Within the study of a defect (r2SCAN, against HSE06's band edges), substitutional Fe on the Si site in Hf7SiO16 in P1, triclinic is found to have a defect formation enthalpy at mid-gap EF under the growth conditions most favourable to the defect of -1.82 eV.
The (101) surface of AcNbO4 in I41/a was studied in r2SCAN meta-GGA, where its surface energy per unit area equals 0.99 J/m2.
A (101)-oriented surface of Mn5Ir in Cmmm, orthorhombic was studied in r2SCAN meta-GGA, where its vacuum work function equals 3.91 eV.
Within an optimally tuned hybrid with spin-orbit coupling, α-Ga4GeO8 in C2/m is found to have a theoretical energy gap of 5.30 eV.
BaWN3 in P21/c, monoclinic was studied in DD-r2SCANH with spin-orbit coupling, where its DD-r²SCANH direct–fundamental gap difference Eg,dir − Eg equals 0.07 eV.
As measured, Cu2ZnSiSe4 (Pmn21) has a band gap of 2.2 eV (wurtz-stannite, indirect, E parallel to c, extrapolated to 0 K). copper zinc silicon selenide (Cu2ZnSiSe4) in Pmn21, orthorhombic was studied in HSE06 hybrid DFT, where its theoretical energy gap equals 1.68 eV.
2H-VS2 in P63/mmc (orbitals: S V) was studied in r2SCAN+rVV10, where its theoretical smallest direct bandgap minus fundamental bandgap of an isolated layer equals 0.31 eV, its single-layer E_vac − E_VBM (E_vac − EF for a metal) equals 6.30 eV, its vacuum potential step across an isolated monolayer equals 0.00 eV, its theoretical bandgap difference ΔEg (isolated layer minus bulk crystal) equals 0.36 eV and its areal magnetization of an isolated monolayer equals 11.5 μB per nm².
Within DFT (PBEsol), Ta2NbC2 in R-3m, rhombohedral is found to have a theoretical energy gap of 0.00 eV.
Within HSE06 hybrid DFT, Er2MgSe4 in Fd-3m, cubic (remark: 4f levels left out) is found to have a theoretical Eg^dir of 2.18 eV.
HfCu2 in P6/mmm, hexagonal was studied in RPA on RPBE's orbitals, for r2SCAN's lowest face, where its RPA surface energy equals 1.93 J/m2.
SrMg5P4 in P-3m1, trigonal was studied in r2SCAN meta-GGA, where its compression modulus equals 62 GPa.
A (110)-oriented surface of Sc2FeIr5B2 in P4/mbm, tetragonal was studied in r2SCAN meta-GGA (remark: on (110), O nearest to Sc, H to Ir), where its r2SCAN E_act for H2O_ads dissociation equals 0.00 eV and its r²SCAN transition state energy for dissociative chemisorption of H2O equals -1.166 eV.
Within the study of adsorption in HSE06+D4 (starting from r2SCAN+rVV10's structures), the (100) surface of Sr2SnS4 in Ama2 (slab: large) is found to have a H adsorption energy (HSE06+D4) of 0.84 eV.
A (001)-oriented surface of CeCoGa in C2/m, monoclinic (no spin) was studied in r2SCAN meta-GGA, where its surface energy per unit area equals 1.20 J/m2.
AuIn5Te8 in P-42m, tetragonal was studied in r2SCAN+rVV10, where its hydrogenic donor ionization energy ED equals 6.7 meV, its hydrogenic donor radius equals 77.3 Å and its effective static dielectric constant seen by a point charge equals 13.9.
cation-ordered rock-salt trilithium niobate was studied in r2SCAN meta-GGA, where its formation energy of the most stable exchange antisite pair equals 2.24 eV.
Within RPBE, the (100) surface of LaCu3Ru4O12 in Im-3 is found to have a RPBE adsorption energy of H of -0.86 eV, a CH3 adsorption energy (RPBE) of 0.60 eV and a RPBE-calculated ΔE_ads(H) − ΔE_ads(CH3) of -1.45 eV.
lead orthostannate (Pb2SnO4) in P42/mbc, tetragonal was studied in r2SCAN+rVV10, where its magnetic moment per atom equals 0.00 μB/atom.
The (20-5) surface of Ag5Au4Zn2 in C2/m was studied in r2SCAN meta-GGA, where its surface energy per unit area equals 1.03 J/m2.
Hf4ON in P21/c was studied in r2SCAN meta-GGA, where its formation energy per atom equals -1.62 eV/atom.
Experimentally, Pb2OF2 (P42/nmc) has a volume of 19.02 Å³/atom (diffraction). Within r2SCAN+rVV10, Pb2OF2 in P42/nmc, tetragonal is found to have a V/N of 18.6 Å^3/atom.
A (10-17)-oriented surface of SrCu4As2 in R-3m, rhombohedral was studied in DFT (PBEsol), where its vacuum work function equals 4.15 eV.
Zr2Ni3Ge4 in Cmce, orthorhombic was studied in r2SCAN meta-GGA, where its formation energy per atom equals -0.60 eV/atom.
Sb4SeS2 in R-3m was studied in optB88-vdW, where its theoretical energy gap equals 0.00 eV.
Within r2SCAN meta-GGA, CoNi6Al in P4/mmm, tetragonal is found to have a maximum local magnetic moment of 2.10 μB, a saturation magnetization of 0.72 T, a Fermi-level spin polarization magnitude of 63 % and an energy change from FM to the most stable non-FM ordering of 17 meV per magnetic atom.
Li4Ba3Bi4 in Immm, orthorhombic was studied in r2SCAN+rVV10, where its formation energy per atom equals -0.95 eV/atom.
CdPuO4 in Cmmm, orthorhombic was studied in r2SCAN meta-GGA, where its maximum local magnetic moment equals 1.94 μB, its saturation magnetization equals 0.00 T and its energy change from FM to the most stable non-FM ordering equals -2 meV per magnetic atom.
Within HSEsol, ordered AgCuAl2Te3.75Se0.25 in P1, triclinic is found to have a magnetic moment per atom of 0.00 μB/atom.
K2NiP2 in Cmcm, orthorhombic was studied in r2SCAN meta-GGA, where its magnetic moment per atom equals 0.00 μB/atom.
AgBi7Sb24Se48 in Cm, monoclinic was studied in r2SCAN+rVV10, where its ρ_calc equals 6.06 g/cm^3, its ΔE vs. competing phases equals 30 meV per atom, its crystal binding energy relative to isolated atoms equals 3.01 eV/atom and its total DOS at the Fermi energy equals 0.13 per eV per atom.
Within r2SCAN meta-GGA, LiTiNbO5 in Pnma, orthorhombic is found to have a V/N of 11.7 Å^3/atom.
A (110)-oriented surface of Ag2HgGeTe4 in I-4, tetragonal was studied in the study of adsorption in HSE06+D4 (starting from r2SCAN's structures), where its energy of adsorption of CO from the D4-corrected HSE06 hybrid functional equals -0.46 eV.